Calculated properties

compound  symmetry  system  method  remark  result  experimental value
Al3IrRh2Ru3Ti3  #44  -  r²SCAN  -  ΔE_f -1.07 eV atom⁻¹  -
GeIn2S5Sn  #160  -  r2SCAN+rVV10  -  DOS near E_F (about ±0.2 eV) 0.166 states/eV per atom; arithmetic mean of the Voigt and Reuss shear moduli 17.03 GPa; Young's modulus E in the Hill approximation 43.90 GPa; elastic stiffness coefficient c11 91.92 GPa; elastic stiffness coefficient c12 46.70 GPa; elastic stiffness coefficient c13 22.47 GPa  -
L12 CdPt3  -  -  LDA  -  min. optical phonon freq. at Γ (imag. as negative) 117.6 cm⁻¹  -
Al3BGaP5  #160  (0001)-plane biaxial strain: -2%  r²SCAN  -  calculated lowest direct band-gap energy E_dir 1.339 eV  -
SrH4O2BrCl  Cm  -  r²SCAN  -  min. optical phonon freq. at Γ (imag. as negative) 26.33 cm⁻¹  -
Y3CuPd2In3  P-6  -  PET-MAD-S 1.6 (machine-learned potential)  -  ΔE_f -0.78 eV atom⁻¹  -
InMgRh2  #123  -  r²SCAN  -  calculated density 9.180 g cm⁻³; ⟨d_NN⟩ 2.720 Å; a-axis lattice constant 3.161 Å; c-axis lattice parameter 6.243 Å; mean bond length between the Mg site and its 8 nearest neighbours 2.714 Å  -
Hf2S4SeTe3Zr2  #6  -  optPBE-vdW  -  volume 27.2 Å³ per atom  -
SiTaZr  #139  -  HSE  -  DOS near E_F (about ±0.4 eV) 0.392 states/eV per atom  -
AuCo7  #225  -  r2SCAN+rVV10  -  magnetization M 1.65 μB/atom  -
AsGa4P2Sb  #156  same cell size and shape as Al4P2AsSb  r²SCAN  -  min. optical phonon freq. at Γ (imag. as negative) 45.58 cm⁻¹  -
BaCa2La  #123  -  r²SCAN  -  min. optical phonon freq. at Γ (imag. as negative) 46.15 cm⁻¹  -
TaSiP  P4/nmm  on the lattice of TaSiAs  HSE  -  calculated E_g 0.00 eV  -
AsIn4Sb3  #156  -  r²SCAN  -  volume 33.5 Å³ per atom  -
AlAs2B  #160  -  PBEsol0  -  calculated E_g 1.62 eV  -
sodium hafnate  #15  -  TASK  -  electron effective mass m* 0.58 m0  -
Mo2VW3  #123  -  vdW-DF3-opt2  -  DOS near E_F (about ±0.2 eV) 0.502 states/eV per atom  -
BiS3Sc  #11  -  GGA-PBEsol  doubtful  static dielectric constant 29.0  -
Ba2Mn2O8Sr  #166  -  MACE-MPA-0 (machine-learned potential)  without LO-TO splitting  highest Γ-point phonon frequency 839 cm⁻¹  -
CuGeP2  I-42d  -  PET-OMAD-S (machine-learned potential)  -  ΔE_f -0.05 eV atom⁻¹  -
strontium monoxide  #194  wurtzite-type initial configuration  r²SCAN  -  min. optical phonon freq. at Γ (imag. as negative) 125.9 cm⁻¹; mean electronic dielectric constant ε_∞ 3.156; mean long-wavelength refractive index 1.776; signed birefringence (n_ε − n_ω) 0.006  SrO (Fm-3m): electronic permittivity 3.31 (square of refractive index, labelled sodium D line), refractive index 1.802 (extrapolated to infinite wavelength)
K2NiF4-type rubidium tetrachlorocadmate  -  -  r²SCAN  -  calculated lowest direct band-gap energy E_dir 4.243 eV  -
Cs2KCl3  P-3m1  -  PET-MAD-S 1.6 (machine-learned potential)  -  elastic stiffness coefficient c44 12.49 GPa; Hill-averaged Poisson ratio 0.284; longitudinal sound velocity v_l (polycrystalline) 2.947 km s⁻¹; speed of sound (shear waves, polycrystal) 1.619 km s⁻¹; Debye temperature from elastic constants 159.1 K  -
HgS5Zn4  #82  (001)-plane biaxial strain: +1.6%  HSE  -  calculated E_g 2.46 eV  -
scheelite-type lutetium vanadate  -  (110)-plane biaxial strain: +1%  r²SCAN  -  c-axis lattice parameter 11.10 Å; calculated density 7.017 g cm⁻³; ⟨d_NN⟩ 1.819 Å; minimum distance from V to its nearest neighbors 1.721 Å; longest V–neighbour distance in the first coordination sphere 1.731 Å; out-of-plane strain ε_⊥ for the (110) orientation -0.899 %  unstrained LuVO4 (zircon type, I41/amd): density 6.23 g/cm³
strontium disilicide  #62  -  GGA-PBEsol  -  ΔE_f -0.36 eV atom⁻¹  SrSi2 (I41/amd): formation enthalpy -120.9 kJ/mol (298 K, Knudsen effusion mass spectrometry and weight loss)
Ga3SbN2  Cmc21  -  Hartree-Fock  -  calculated E_g 6.53 eV  -
Ag2BC2  #139  same cell size and shape as Mg2BC2  GGA-PBEsol  without LO-TO splitting  highest Γ-point phonon frequency 1520 cm⁻¹  -
AuCuF4  #12  -  rVV10  doubtful: two programs disagree under rVV10  largest atomic spin magnetic moment 0.544 μB; AuF2–CuF2 mixing energy (Cmce endmembers as reference) -0.672 meV/atom  -
SrIrFeB2  I-4m2  -  r²SCAN  -  min. optical phonon freq. at Γ (imag. as negative) 94.90 cm⁻¹  -
BaCaTe2  #160  -  LDA  -  ΔE_f -1.67 eV atom⁻¹  -
NaScTe2  #164  -  LDA  -  elastic stiffness coefficient c13 21.96 GPa; elastic stiffness coefficient c33 62.92 GPa; elastic stiffness coefficient c44 23.73 GPa; Hill-averaged Poisson ratio 0.248; longitudinal sound velocity v_l (polycrystalline) 3.804 km s⁻¹; speed of sound (shear waves, polycrystal) 2.202 km s⁻¹  -